With GGA-PBEsol, we obtain for a (001)-oriented surface of alpha-iron disilicide (5.1 Å thick film) an E_vac − EF of 5.2 eV. Measurements on FeSi2 (Cmce) find a work function of 4.7 eV (film, ultraviolet photoelectron spectroscopy).
Calculations on Sn substituting for Pt (site 3 of 3) in Pt3Al in P4/mbm (1 in 24) with LAK (remark: doubtful: it includes the strain energy of another functional's geometry) yield a substitution energy E_sub of -0.1 eV.
With MS1, we obtain for the Cl_O defect (site 3 of 5) in triclinic BiO5SrV in P-1 (1 out of 20) a M_tot per cell of 1.001 Bohr magnetons and a largest atomic spin magnetic moment of 0.398 Bohr magnetons.
With PET-OMat-S (machine-learned potential), we obtain for the neutral Pt_Se defect (next to 2 Sn and 1 Ti) in monoclinic PtSe8Sn2Ti in P2/m (24-atom supercell, referenced to the pure elements) (remark: doubtful: it includes the strain energy of another functional's geometry) a defect formation enthalpy ΔHf of 0.7 eV.
With MS-B86bl, we obtain for a 2D form of orthorhombic Se5V in Cmcm (layer count 2) (remark: doubtful: the k-mesh, or the interpolation on it, may be too coarse) a D(E) averaged from about 0.2 eV below to about 0.2 eV above EF of 0.091 states/eV per atom.
With MACE-MPA-0 (machine-learned potential), we obtain for a (100)-oriented surface of tetragonal Co2IrPt in P4/nmm (5.6 Å thick film) a surface energy of 2.3 J m-2.
Calculations on monoclinic Mg4O16Te3W in C2 with PET-OMat-S+D3(BJ) (machine-learned potential) yield a G_VRH of 75.81 GPa, an E_VRH of 191.4 GPa, a maximum phonon frequency at Γ (simulation cell) of 869.7 cm⁻¹, a mixing enthalpy with respect to P2/c MgWO4 and P2/c MgTeO4 of -0.915 meV/atom, a VRH Poisson's ratio of 0.262 and a longitudinal sound velocity vl (polycrystalline) of 6.429 km/s.
With MEAM (force field), we obtain for a (001)-oriented surface of monoclinic Ni4Pd in C2/m (5.3 Å thick film) a surface energy of 2.0 J m-2.